Calculated properties

| Crystal | Space group | Case | Method | Remark | Volume [Å³ per atom] | lab value |
|---|---|---|---|---|---|---|
| orthorhombic intermetallic Zr2TiV6Mn3 | Immm | - | MACE-MPA-0 (machine-learned potential) | - | 14.3 | - |
| trigonal Al6Se5S | P3m1 | under 1.5 GPa | r2SCAN+D3(BJ) | - | 23.2 | - |
| orthorhombic calcium aluminum oxide (Ca2Al2O5) | Ima2 | under 8 GPa | rigid-ion Morse (force field) | - | 10.7 | - |
| D019 Ti3Sn | - | +2% (0001) biaxial strain | r2SCAN | - | 18.3 | - |
| Hf4C3 | R-3m | - | HSE06 | - | 14.3 | - |
| rhombohedral silver indium fluoride (AgIn2F7) | R-3m | -2.25% [0001] uniaxial strain | PBEsol | - | 13.1 | - |
| cubic intermetallic ScAgCu4 | F-43m | - | PET-OMat-S (machine-learned potential) | - | 14.2 | - |
| cubic Pb2CoSbO6 | Fm-3m | - | r2SCAN | doubtful: the cells may be in different spin or electronic states, so their differences needn't come from the stated change | 12.6 | - |
| SrCuSeF | P4/nmm | - | LDA | - | 16.9 | volume 18.25 Å³/atom (diffraction) |
| cubic intermetallic TiV2Mo | Fm-3m | - | PBEsol | - | 14.2 | - |
| cubic intermetallic NbWCr2 | Fm-3m | - | mBEEF | - | 13.8 | - |
| tetragonal BaLuCuNiO5 | P4mm | - | LDA | - | 11.4 | - |
| tetragonal intermetallic WNb6 | I4/mmm | - | PBEsol | - | 17.1 | - |
| orthorhombic AlAsO4 | C2221 | - | r2SCAN | - | 15.2 | AlAsO4 (P3121): volume 13.68 Å³/atom (diffraction) |
| VNi7Ge2 | I4/mmm | at 4 GPa | AM05 | - | 11.9 | - |
| rhombohedral bismuth aluminum oxide (BiAlO3) | R-3c | - | r2SCAN | - | 10.7 | - |